- Ag3VTe4 (P-43m), As_Te, 1 in 16: r2SCAN computed maximum gap around the Fermi energy 0.509 eV, computed energy gap between occupied and unoccupied states 0.000 eV
- wolframite-type scandium tantalate (P2/c), C_O (next to 2 Sc and 1 Ta), 1 in 16: HSE06 (remark: doubtful) computed maximum gap around the Fermi energy 2.313 eV
- BaB2GeO6 (R-3), N_O, 1 in 24: PBEsol (remark: doubtful) computed maximum gap around the Fermi energy 2.608 eV
- MgGa2GeN4 (I-42m), P_N, 1 in 20: r2SCAN (remark: doubtful: the cell may not be fully relaxed) computed maximum gap around the Fermi energy 2.108 eV, computed energy gap between occupied and unoccupied states 2.108 eV
- In3PAs2 (Pm): HSE06 computed maximum gap around the Fermi energy 0.688 eV, computed energy gap between occupied and unoccupied states 0.688 eV [experiment: In3PAs2 (alloy, F-43m): band gap 0.7 eV (0 K, transmission edge and photoluminescence)]
- BeZnSe2 (Cm), neutral Vac_Be (site 2 of 2), 32-atom cell: r2SCAN (remark: doubtful: the moment doesn't fit the electron count, so bands are partly filled on this k-mesh) computed maximum gap around the Fermi energy 2.889 eV, computed energy gap between occupied and unoccupied states 0.000 eV
- NbVO5 (Pnma), Al_V, 1 in 4: HSE06 (remark: doubtful: the moment doesn't fit the electron count, so bands are partly filled on this k-mesh) computed maximum gap around the Fermi energy 2.267 eV, computed energy gap between occupied and unoccupied states 0.000 eV, total spin moment per cell 1 μB, highest spin magnetic moment among all atomic sites 0.249 μB
- HfZr3S7Se (P3m1), neutral Se_S (site 3 of 7), 36-atom cell: rev-vdW-DF2 computed maximum gap around the Fermi energy 0.351 eV, computed energy gap between occupied and unoccupied states 0.351 eV
- AgInGeS4 (I-4), Sn_In, 1 in 5: HSE06 computed maximum gap around the Fermi energy 1.262 eV, computed energy gap between occupied and unoccupied states 0.487 eV, total spin moment per cell 1 μB, highest spin magnetic moment among all atomic sites 0.179 μB
- Ba2CdTe3 (Pnma): DSH computed maximum gap around the Fermi energy 2.535 eV, computed energy gap between occupied and unoccupied states 2.535 eV
- AgCNS (C2/c), Se substituting for S, 1 in 8: r2SCAN (remark: doubtful: it relaxed to a cell whose proportions differ from the given one's by over 8%) computed maximum gap around the Fermi energy 2.629 eV, computed energy gap between occupied and unoccupied states 2.629 eV [experiment: AgCNS (C2/c): band gap 3.4 eV (powder, nanostructure, diffuse reflectance)]
- silicon disulfide (P2_1/c), Pt_Si, 1 in 12: B1WC (remark: doubtful) computed maximum gap around the Fermi energy 1.767 eV